DFT results

| compound | symmetry | case | experiment | theory | remark | result |
|---|---|---|---|---|---|---|
| NbAlMo | P3m1 | (11-20) surface, 6.8 Å film | - | PBEsol | - | surface formation energy 2.36 J/m² |
| WP | P-6m2 | (11-20) surface, 9.6 Å film | - | revPBE | - | vacuum work function 4.55 eV |
| rhombohedral MoSi₄C₅ | R3m | - | - | GFN1-xTB (tight binding) | - | density of states within about 0.4 eV of the Fermi energy 0.194 states/eV per atom |
| InTe | C2/m | (110) surface, 16.6 Å film | - | PBEsol | - | surface formation energy 0.27 J/m² |
| W2Mo2S5Se3 | Cm | - | - | PBE+D3(BJ) | - | calculated bandgap 0.84 eV |
| (111)-oriented antifluorite K₂S surface | - | 17.2 Å thin film | - | PW91 | doubtful: it includes the strain energy of another functional's geometry | surface formation energy 0.17 J/m² |
| (11-20)-oriented rhombohedral gallium aluminum oxide GaAlO₃ surface | R3c | 7.3 Å thin film | - | PBE | - | electron affinity (EA) 4.89 eV |
| (001)-oriented MnP-type IrSi surface | Pnma | 9.4 Å thin film | IrSi (Pnma): work function 5.08 eV (photoemission in UHV) | PBE | - | vacuum work function 4.80 eV |
| MgInAlO4 | R3m | (11-20) surface, 6.6 Å film | - | PBE+D3(BJ) | doubtful: it includes the strain energy of another functional's geometry | surface formation energy 1.54 J/m² |
| tetragonal VAu₄ intermetallic | I4/m | (110) surface plane, 13.8 Å thin film | - | PBE | - | calculated bandgap 0.00 eV |
| rhombohedral Cu₂SeBr | R3m | - | - | PBE+D3 | - | density of states within about 0.2 eV of the Fermi energy 0.543 states/eV per atom; Fermi velocity averaged over the Fermi surface 3.722 10⁵ m/s |
| tetragonal cadmium zinc sulfide CdZn₂S₃ | I-4m2 | In at the Cd position, site fraction 1/5 | - | PBE | - | energy of substitution 1.15 eV |